Computed values

Formula  Space group  System  observed  Method  Result
rhombohedral LuO₂Sc  #166  -  -  DFT (r2SCAN)  unit-cell parameter a 3.467 Å; unit-cell edge length c 18.28 Å
stephanite (Ag₅S₄Sb)  -  -  a = 7.84, b = 12.47, c = 8.54 Å (diffraction, on the paper's own axes)  hybrid DFT (HSE06)  unit-cell parameter a 7.777 Å; unit cell dimension b 12.53 Å; unit-cell edge length c 8.998 Å
trigonal HgSeTe₂Zn₂  #156  -  -  DFT (r2SCAN)  unit-cell parameter a 4.330 Å; unit-cell edge length c 21.25 Å
K2MnGeF6  R-3  In substituting for Ge, 1 in 4  -  DFT (r2SCAN)  unit-cell parameter a 6.078 Å; unit-cell edge length c 14.65 Å; average nearest-neighbor distance at the 6-coordinate dopant site 2.301 Å; relative variation of the volume per atom 0.821 %